Calculated properties

Formula & Space group & experimental value & Functional & Cell volume per atom [Å3/atom] \\
\hline
NiCs$_{3}$O$_{3}$ & C2/m & - & r²SCAN+U & 23 \\
TiP$_{2}$O$_{6}$S & Fdd2 & - & r²SCAN+rVV10 & 14 \\
Zr$_{4}$Ca$_{3}$NaN$_{8}$ & R$\bar{3}$m & - & r2SCAN & 13 \\
Bi$_{2}$Te$_{3}$·4H$_{2}$O & Cm & - & optB86b-vdW & 17 \\
ZnMgTe$_{2}$ & R3m & - & r²SCAN+rVV10 & 31 \\
RbCuTeSe3 & P212121 & - & r2SCAN & 29 \\
Li5NbO5 & C2/m & - & r2SCAN & 10 \\
Sc$_{2}$TeS & R3m & - & r2SCAN & 21 \\
La7Mo7O30 & R3 & - & r²SCAN+U & 13 \\
Lu4Bi3 & I-43d & - & r²SCAN+rVV10 & 28 \\
W$_{4}$TiSi$_{3}$ & I4/mcm & - & r2SCAN & 14 \\
Sr6La3Ga2GeV6O27 & P-31m & - & r2SCAN & 11 \\
W$_{2}$Cu$_{3}$O$_{9}$ & Pnma & - & r²SCAN+U & 14 \\
Cu4Hf3O8 & R-3m & - & r²SCAN+U & 14 \\
CdBa$_{2}$AsP & Cmc2$_{1}$ & - & r²SCAN+rVV10 & 31 \\
Pd$_{8}$YCa$_{7}$ & Pm$\bar{3}$m & - & r2SCAN & 21 \\
RuPoSe & Pca2$_{1}$ & - & optB86b-vdW & 21 \\
Ga$_{4}$Ca$_{3}$O$_{9}$ & Cmm2 & volume = 13.39 Å³/atom (diffraction) & r2SCAN & 13 \\
SnHfS$_{3}$ & Pnma & volume = 23.42 Å³/atom (diffraction) & HSE06+D3 & 22 \\
Sn$_{7}$PbO$_{16}$ & Fmmm & - & r²SCAN+rVV10 & 12 \\
Ga$_{4}$Ir$_{3}$Ge$_{3}$ & Im$\bar{3}$m & - & r2SCAN & 17 \\
NbTaMgO$_{4}$ & Pmma & - & HSE06 & 11 \\
oxygen difluoride & Aea2 & - & rev-vdW-DF2 & 16 \\
Cs4Sn2Br3Cl9 & Cmm2 & - & r2SCAN & 33 \\
MnNi$_{2}$S$_{3}$ & R3m & - & r2SCAN & 15 \\
Ti$_{4}$ScN$_{4}$ & I4/m & - & r2SCAN & 11 \\
Y3AlPo6 & Cmc21 & - & r2SCAN & 36 \\
rock-salt calcium polonide & - & - & PBEsol & 34 \\
Na2PdTeS & Cm & - & rev-vdW-DF2 & 24 \\
BeNa$_{2}$K$_{2}$P$_{2}$ & R$\bar{3}$m & - & r2SCAN & 28 \\
LiSr6Y2O9 & P-31m & - & r2SCAN & 16 \\
Ba5AuV3O12 & P63/m & - & r²SCAN+U & 18 \\